{"formula": "AlGa2P2As", "sg": "P3m1, #156", "case": "+3.6% biaxial strain in the (0001) plane", "xc": "MS0", "mean atomic volume [Å3/atom]": 22}
{"formula": "Bi2Te3-type indium(III) telluride", "case": "+2.4% uniaxial strain along [0001]", "xc": "HSE06+D3(BJ)", "mean atomic volume [Å3/atom]": 29, "lab value": "unstrained In2Te3 (F-43m): volume = 35.18 Å³/atom (diffraction)"}
{"formula": "MoVSi3Ge", "sg": "Cm, #8", "case": "+3% biaxial strain in the (100) plane", "xc": "LDA", "mean atomic volume [Å3/atom]": 14}
{"formula": "ZnCuRhSc", "sg": "F-43m, #216", "xc": "r²SCAN", "mean atomic volume [Å3/atom]": 15}
{"formula": "BeMgGe2P4", "sg": "I-4, #82", "case": "-2% biaxial strain in the (110) plane", "xc": "r²SCAN", "mean atomic volume [Å3/atom]": 19}
{"formula": "PtTa", "sg": "Pmma, #51", "xc": "r²SCAN+SOC", "mean atomic volume [Å3/atom]": 16}
{"formula": "CsSbS2", "sg": "R-3m, #166", "xc": "MACE-MPA-0 (machine-learned potential)", "mean atomic volume [Å3/atom]": 30, "lab value": "CsSbS2 (P21/c): volume = 32.64 Å³/atom (diffraction)"}
{"formula": "YGe", "sg": "P21/m", "xc": "r²SCAN+SOC", "mean atomic volume [Å3/atom]": 23}
{"formula": "TiAg", "sg": "P-6m2, #187", "xc": "optB88-vdW", "mean atomic volume [Å3/atom]": 17, "lab value": "TiAg (P4/mmm): volume = 17.17 Å³/atom (diffraction)"}
{"formula": "SnHf3", "sg": "Pm-3m, #221", "xc": "HISS", "mean atomic volume [Å3/atom]": 22}
{"formula": "gold difluoride", "sg": "Cmce, #64", "case": "+1% uniaxial strain along [001]", "xc": "r²SCAN+D3(BJ)", "mean atomic volume [Å3/atom]": 15}
{"formula": "SnNa2GeCl6", "sg": "R3, #146", "xc": "PET-MAD-S 1.6 (machine-learned potential)", "mean atomic volume [Å3/atom]": 31}
{"formula": "ordered InP0.4As0.6", "sg": "I-4m2, #119", "xc": "PBEsol+D3(BJ)", "mean atomic volume [Å3/atom]": 27}
{"formula": "nickel oxide", "sg": "R-3m, #166", "case": "-1% uniaxial strain along [1-100]", "xc": "r²SCANh", "mean atomic volume [Å3/atom]": 9, "lab value": "unstrained NiO (Fm-3m): volume = 9.08 Å³/atom (diffraction)"}
{"formula": "SrBaSe2O8", "sg": "R-3, #148", "xc": "HSE", "mean atomic volume [Å3/atom]": 16}
{"formula": "Sr3Ca3Pt3Ag2Au", "sg": "C2", "xc": "r²SCAN", "mean atomic volume [Å3/atom]": 26}
{"formula": "In2Al5As4P3", "sg": "R3m", "case": "+0.5% biaxial strain in the (0001) plane", "xc": "r²SCAN", "mean atomic volume [Å3/atom]": 23}
{"formula": "elpasolite Cs2NaYF6", "sg": "Fm-3m", "xc": "r²SCAN", "mean atomic volume [Å3/atom]": 18}
{"formula": "Al2InSe3", "sg": "C2/m, #12", "xc": "r²SCAN+D3(BJ)", "mean atomic volume [Å3/atom]": 27}
{"formula": "Mg2CaSe2S", "sg": "Imm2, #44", "xc": "GGA-PBEsol", "mean atomic volume [Å3/atom]": 21}
{"formula": "InTlThF6", "sg": "P-6, #174", "xc": "GGA-PBEsol", "mean atomic volume [Å3/atom]": 17}
{"formula": "PbGaV4", "sg": "P4/mmm, #123", "xc": "GGA-PBEsol", "mean atomic volume [Å3/atom]": 15}
{"formula": "Al2Ga2SrBa", "sg": "P4mm, #99", "xc": "r²SCAN", "mean atomic volume [Å3/atom]": 26}
{"formula": "CoPdNi4", "sg": "P3m1", "case": "+1.2% uniaxial strain along [11-20]", "xc": "GGA-PBEsol", "mean atomic volume [Å3/atom]": 11}